{"compound": "Gd5Si3", "space_group": "P63/mcm", "method": "r2SCAN meta-GGA", "mean atomic volume [Å³/atom]": 25.6, "lab value": "volume 25.19 Å³/atom (diffraction)"}
{"compound": "neodymium tetraboride", "space_group": "P4/mbm", "method": "r2SCAN meta-GGA", "mean atomic volume [Å³/atom]": 10.8, "lab value": "volume 10.56 Å³/atom (diffraction)"}
{"compound": "C15 Ir2Lu", "method": "PET-OMat (a learned potential that was trained on PBE), at its own relaxed structure and not DFT's", "mean atomic volume [Å³/atom]": 17.6, "lab value": "volume 17.18 Å³/atom (diffraction)"}
{"compound": "EuMg2Sb2", "space_group": "P-3m1", "method": "GGA-PBE", "mean atomic volume [Å³/atom]": 29.7, "lab value": "volume 29.49 Å³/atom (diffraction)"}
{"compound": "C15 Rh2Y", "method": "revPBE", "mean atomic volume [Å³/atom]": 18.2, "lab value": "volume 17.49 Å³/atom (diffraction)"}
{"compound": "manganese dibromide", "space_group": "P-3m1", "method": "B3LYP", "remark": "it relaxed far from the starting structure", "mean atomic volume [Å³/atom]": 49.5}
{"compound": "CsTmCdTe3", "space_group": "Cmcm", "method": "HSEsol", "mean atomic volume [Å³/atom]": 36.1, "lab value": "volume 36.54 Å³/atom (293 K, diffraction)"}
{"compound": "B20 AlPt", "space_group": "P213", "method": "GGA-PBEsol", "mean atomic volume [Å³/atom]": 14.4}
{"compound": "Bi12GeO20", "space_group": "I23", "method": "GGA-PBE", "mean atomic volume [Å³/atom]": 16.7, "lab value": "volume 15.82 Å³/atom (diffraction)"}
{"compound": "Bi2Cs3I6Cl3", "space_group": "P-3m1", "method": "revPBE", "remark": "it relaxed far from the starting structure", "mean atomic volume [Å³/atom]": 53.1}
{"compound": "ZnGdCsTe3", "space_group": "Cmcm", "method": "PBE0", "mean atomic volume [Å³/atom]": 37.8, "lab value": "volume 35.98 Å³/atom (153 K, diffraction)"}
{"compound": "C14 Mn2Hf", "method": "vdW-DF3-opt2", "mean atomic volume [Å³/atom]": 13.7, "lab value": "volume 14.79 Å³/atom (diffraction)"}
{"compound": "bismuth copper selenium oxide", "space_group": "P4/nmm", "method": "optB86b-vdW", "mean atomic volume [Å³/atom]": 17.4}
{"compound": "K2FeGe3Se8", "space_group": "P21", "method": "rev-vdW-DF2", "mean atomic volume [Å³/atom]": 28.3, "lab value": "volume 28.22 Å³/atom (153 K, diffraction)"}
{"compound": "TiAl3-type Pt3V", "method": "r2SCAN0", "mean atomic volume [Å³/atom]": 14.8, "lab value": "volume 14.58 Å³/atom (diffraction)"}
{"compound": "LaCsP4O12", "space_group": "P21", "method": "HSE06 hybrid DFT", "mean atomic volume [Å³/atom]": 16.6, "lab value": "volume 16.23 Å³/atom (293 K, diffraction)"}
{"compound": "spinel manganous ferrite", "space_group": "Fd-3m", "method": "HSEsol", "mean atomic volume [Å³/atom]": 10.7, "lab value": "volume 10.96 Å³/atom (diffraction)"}
{"compound": "CuF", "space_group": "F-43m", "method": "BEEF-vdW", "mean atomic volume [Å³/atom]": 15.2}
{"compound": "calcite-type nickelous carbonate", "method": "vdW-DF3-opt2", "mean atomic volume [Å³/atom]": 8.9, "lab value": "volume 8.98 Å³/atom (diffraction)"}
{"compound": "L10 IrNb", "method": "GGA-PBEsol", "mean atomic volume [Å³/atom]": 15.6, "lab value": "volume 15.66 Å³/atom (diffraction)"}
{"compound": "D024 ZrPd3", "space_group": "P63/mmc", "method": "PBE+D3", "mean atomic volume [Å³/atom]": 15.7, "lab value": "volume 15.74 Å³/atom (diffraction)"}
{"compound": "Ba4B11O20F", "space_group": "Cmc21", "method": "r2SCAN meta-GGA", "mean atomic volume [Å³/atom]": 12.1, "lab value": "volume 12.04 Å³/atom (296 K, diffraction)"}
{"compound": "rock salt tin monotelluride", "method": "PBEsol, at 300 K with vibrations, on the crystal relaxed again in that", "mean atomic volume [Å³/atom]": 31.6, "lab value": "volume 31.55 Å³/atom (diffraction)"}
{"compound": "rhombohedral lanthanum aluminum oxide", "method": "DFT-LDA", "mean atomic volume [Å³/atom]": 10.5, "lab value": "volume 10.85 Å³/atom (diffraction)"}